Calculated properties

| compound | space group | system | method | calculated smallest direct gap [eV] | observed |
|---|---|---|---|---|---|
| Sc3Al2N5 | R-3m | +0.8% biaxial strain in the (0001) plane | PBEsol | 1.527 | - |
| AgAl5S8 | F-43m | at 6 GPa | HSE06 | 2.519 | - |
| ilmenite-type lithium metaarsenate | - | - | HSE06@PBE | 5.691 | - |
| ordered Ge0.125Si0.875 | Amm2, no. 38 | ε_[001] = +0.5%, uniaxial | WC | 0.777 | - |
| Mg3SeTe2 | P3m1, no. 156 | +1% (0001) biaxial strain, out-of-plane dimension fixed | GW (G0W0 from PBE) | 3.054 | - |
| ordered W0.75Mo0.25S2 | Pmm2, no. 25 | - | HSE06 | 1.997 | W0.75Mo0.25S2 (alloy, P63/mmc): optical gap = 1.9 eV (1 layer, reflectance contrast at room temperature) |
| CaF6MgRb2 | Fm-3m, no. 225 | ε_[001] = +1%, uniaxial | BLYP | 6.837 | - |
| ordered Ga0.5Al0.5Sb | R3m, no. 160 | - | PBE+D3(BJ) | 0.336 | - |